First-principles data

Formula & Symmetry & System & Theory & Remark & Calculated optical band gap energy [eV] & experiment \\
\hline
Cs3Sb2Br9 & P-3m1 & on the r2SCAN+rVV10 structure & G0W0 and the Wannier-Mott model, for the lowest exciton, which may be dark or indirect & with the binding by the Wannier–Mott model & 2.98 & optical gap 2.52 eV (powder, absorption edge) \\
rock salt CaS & - & r²SCAN-relaxed geometry & r2SCAN with independent particles and G0W0's gap, where absorption reaches 1 per μm & by direct transitions alone, 0.90 eV above the indirect gap & 5.35 & band gap 4.4 eV \\